Computed values

Sc-Co-Ga compound Sc2Co3Ga [P63/mmc], (10-10) face, 12.9 Å thin film / r²SCAN / density of states within about 0.2 eV of the Fermi energy: 0.628 states/eV per atom / spin polarization P close to the Fermi level: -22.65 % / largest on-site spin moment: 1.860 μB
V-Mn-Co compound VMn2Co [Fm-3m] / GGA-PBEsol (remark: doubtful) / volume per atom: 11 Å³ per atom
AcCdAsO [P4/nmm] / GGA-PBEsol / electron band mass: 0.13 mₑ
BaRhSbO6 [P312], S dopant on an O site (SO), dopant: S, 16.7% / r2SCAN+rVV10 / computed largest spacing between adjacent energy levels near the Fermi level: 1.323 eV / computed ε(lowest unoccupied) − ε(highest occupied): 0.000 eV
Sr2TiO3F2 (1 0 0) surface [P4/nmm], 9.4 Å thin film / BEEF-vdW / computed smallest valence-to-conduction band gap at the same k-point: 3.058 eV
Ti-Ta-Nb-Ir compound TiTaNbIr [F-43m], (1 1 0) face, 6.7 Å thin film / MS-B86bl / work function: 4.3 eV
indium gallium sulfide (InGaS2) [P63mc] / r2SCAN+D3(BJ) / formation energy from the elements: -0.7 eV/atom
Ag-In compound Ag2In3 [P4/mbm], (1 0 0) face, 3.7 Å thin film / mBEEF (remark: doubtful) / density of states within about 0.2 eV of the Fermi energy: 0.419 states/eV per atom
silver tantalum chloride (AgTaCl6) [R-3] / DD-r2SCANH / computed largest spacing between adjacent energy levels near the Fermi level: 3.703 eV / computed ε(lowest unoccupied) − ε(highest occupied): 3.703 eV
Ta-Mo compound TaMo4 [I4/mmm], Mn dopant on a Mo site (MnMo) (8-fold site), 1-in-20 replacement / r²SCAN / density of states within about 0.4 eV of the Fermi energy: 0.519 states/eV per atom / spin polarization P close to the Fermi level: 15.63 % / total spin moment per cell: 2.143 μB / largest on-site spin moment: 3.268 μB
Ba2Sr2HfTiS8 [Amm2] / MS-PBEl (remark: doubtful) / orientationally averaged effective hole mass (harmonic average): 0.917 mₑ
Sr-Pt-Au compound Sr6Pt2Au [P-31m], (11-20) face, 11.1 Å thin film / r²SCAN / work function: 2.6 eV
nickel chromium oxide (NiCr2O4) [I41/amd] / r²SCAN / density of states within about 0.4 eV of the Fermi energy: 0.505 states/eV per atom / spin polarization P close to the Fermi level: -40.90 % / largest on-site spin moment: 2.601 μB; vs experimental value: NiCr2O4 (Fddd): ordered moment 1.83 μB (for Ni, 2 K, neutron powder diffraction)
PuBr3 [P63/m] / BEEF-vdW / magnetic moment per atom: 1.2 μB per atom
sodium nitride (NaN3) [R-3m], (10-10) face, 5.3 Å thin film / LDA (remark: doubtful: it includes the strain energy of another functional's geometry) / surface energy σ: 0.5 J m⁻²
Ta-Co-Ir-Al compound Ta4Co7IrAl4 [Fd-3m], two solute atoms far from each other / r²SCAN / density of states within about 0.4 eV of the Fermi energy: 0.190 states/eV per atom / spin polarization P close to the Fermi level: 97.95 % / total spin moment per cell: 16 μB / largest on-site spin moment: 1.300 μB